r²SCAN gives CO2 (space group P42/mnm, no. 136) an energy difference ΔE with respect to the P6222 phase of 815.2 meV/atom.
GGA-PBEsol predicts that LaLuO3 (space group P3m1, no. 156) has a lowest zone-center optical phonon frequency (negative if imaginary) of 99.62 cm^-1, a one-third of the trace of the high-frequency dielectric tensor of 4.779, a n_avg (long-wavelength limit, mean over directions) of 2.186 and a birefringence (ne − no) of -0.034.
optB88-vdW gives AuCuO4 (space group Amm2, no. 38) a DOS within ~0.2 eV of EF of 0.644 states/eV per atom.
GGA-PBEsol predicts that LaPtSb (space group P-6m2, no. 187) has a volume per atom of 24.7 Å3/atom.
GGA-PBEsol gives Co6TiSiGe5 (space group P6mm, no. 183) (-1.5% uniaxial strain along [0001]) a volume per atom of 12.2 Å3/atom.
GGA-PBE gives MnP-type CoAs (+1.5% biaxial strain in the (001) plane) a total magnetic moment per atom of 0.09 Bohr magnetons per atom.
PW91 predicts that AlScInN3 (space group Imm2, no. 44) has a theoretical bandgap of 1.94 eV.
GGA-PBE predicts that MoFeB8 (space group C2/m, no. 12) has an a of 7.360 Å, a lattice constant b of 3.006 Å, a length of lattice vector c of 7.277 Å, a density ρ of 4.968 g cm⁻³, a mean nearest-neighbour distance of 1.808 Å and a conventional unit cell angle β of 98.44 deg.
revTPSS predicts that CaFeOS (space group Cmc21, no. 36) (at 8 GPa) has a volume per atom of 15.4 Å3/atom. Experiment gives CaFeOS (P63mc) at ambient pressure a volume of 17.29 Å³/atom (293 K, diffraction).
LDA predicts that YGa2AlN4 (space group Pm, no. 6) (-2.4% biaxial strain in the (001) plane) has an a of 5.087 Å, a lattice constant b of 3.199 Å, a length of lattice vector c of 5.889 Å, a density ρ of 5.395 g cm⁻³, a mean nearest-neighbour distance of 1.916 Å and a shortest Y–neighbor distance in the first coordination shell of 2.108 Å.
HSE06@PBE predicts that W2Mo2Se7Te (space group Pm, no. 6) (-0.75% biaxial strain in the (100) plane) has a theoretical bandgap of 1.34 eV.
GGA-PBEsol gives alpha-quartz SiO2 (space group P3121, no. 152) (+2.25% biaxial strain in the (0001) plane) (remark: doubtful) an out-of-plane strain ε⊥ for the (0001) orientation of -0.299 %.
r²SCAN gives HgZnS2 (space group Cm, no. 8) (+3% uniaxial strain along [010]) an average electron effective mass of 0.11 m_e.
PET-OMAD-S (machine-learned potential) predicts that In3PAs2 (space group Imm2) has a ΔEf of -0.20 eV atom⁻¹.
GGA-PBEsol gives Li2BiNbO6 (space group P4/m) a ΔEf of -1.82 eV atom⁻¹.
PET-OMAD-S (machine-learned potential) gives AlTaO4 (space group I41/amd) (remark: without LO-TO splitting) a highest Γ-point phonon frequency of 951 cm^-1.